Computed values

SrMgScCd, (110) slab, about 8 Å thick, with Ba for the outermost Sr by PBEsol => electronic DOS in a window of about ±0.2 eV centered on the Fermi energy 1.006 states/eV per atom
low cristobalite (SiO<sub>2</sub>), neutral V<sub>O</sub> center, 24-atom cell by PBEsol => mean radial shift ⟨Δr⟩ of the defect's first neighbours (negative if inward) -0.299 Å, maximum host-atom displacement 0.830 Å
ordered Hf<sub>0.75</sub>Ti<sub>0.25</sub>N (space group P-1), Mo<sub>Hf</sub> center (site 2 of 2), under +1.5% of biaxial strain in the (010) plane ({110} on the underlying cubic axes), 1 in 12 by PBE => cell length a 3.131 Å, length of lattice vector b 5.553 Å, unit-cell edge length c 5.588 Å, average bond length at the dopant site (6 nearest neighbors) 2.289 Å, ΔV/V (per-atom volumes) -0.420 %
Ga<sub>8</sub>Te<sub>2</sub>Se<sub>3</sub>S<sub>3</sub> (space group P3m1) by r2SCAN+D4 (remark: doubtful: it includes the strain energy of another functional's geometry) => formation energy per atom -0.62 eV atom⁻¹
ordered Si<sub>0.5</sub>Ge<sub>2.5</sub>N<sub>4</sub> (space group I-4) by PBEsol (remark: doubtful) => directionally averaged hole effective mass (harmonic mean) 1.419 m₀
Mg3Cu2Ag3 (space group C222) by r2SCAN => electronic DOS in a window of about ±0.4 eV centered on the Fermi energy 0.266 states/eV per atom
Mg<sub>8</sub>ZnCdO<sub>10</sub> (space group C2/m) by PBE => directionally averaged hole effective mass (harmonic mean) 2.086 m₀, ΔH<sub>mix</sub> relative to Mg<sub>4</sub>ZnO<sub>5</sub> (Immm) and Mg<sub>4</sub>CdO<sub>5</sub> (Immm) 1.848 meV/atom
Mn<sub>3</sub>Sn (space group P6<sub>3</sub>/mmc) by PBEsol => highest spin magnetic moment among all atomic sites 1.652 Bohr magnetons; vs observed: ordered moment 3 μB (for Mn, by neutron diffraction)
CoRu<sub>7</sub>Ge<sub>4</sub>Si<sub>4</sub> (space group P1), close pair by HSEsol => theoretical energy separation between the highest filled and lowest empty states 0.000 eV, total spin magnetic moment of the cell 2 Bohr magnetons, highest spin magnetic moment among all atomic sites 1.527 Bohr magnetons
MgGeO<sub>3</sub> (space group C2/m) by PBE (remark: doubtful) => directionally averaged hole effective mass (harmonic mean) 3.362 m₀
BaSi<sub>2</sub>(11-20) (space group P6/mmm), 4.1 Å film by SevenNet-0 (machine-learned potential) => surface energy γ 0.40 J/m^2
CaCdI<sub>4</sub> (space group P2/m), nanosheet, 1 layer by PBE+D3(BJ) => energy of cleavage 0.21 J/m^2
B1 CdO, neutral V<sub>O</sub> center, 32-atom cell, O-rich by SevenNet-0 (machine-learned potential) => energy of formation 3.08 eV
Ge2SSe (space group Pmn21), neutral Se-on-S antisite (site 1 of 2), 32-atom cell by HSE06@PBE (remark: doubtful: the k-points may have missed a band edge, or a crossing of bands) => theoretical widest DOS gap near the Fermi level E<sub>F</sub> 1.449 eV, theoretical energy separation between the highest filled and lowest empty states 1.449 eV; vs observed: undoped Ge2SSe (alloy, Pnma): band gap 1.28 eV (optical absorption)
Mg4Zn4Te5Se3 (space group Pm) by PET-OMat-S+D3(BJ) (machine-learned potential) => bulk modulus B 45 GPa
GaAl<sub>5</sub>Sb<sub>6</sub> (space group P3m1), neutral Sb<sub>i</sub> center, 36-atom cell by HSE06 (remark: doubtful) => total spin magnetic moment of the cell 0.000 Bohr magnetons, highest spin magnetic moment among all atomic sites 0.000 Bohr magnetons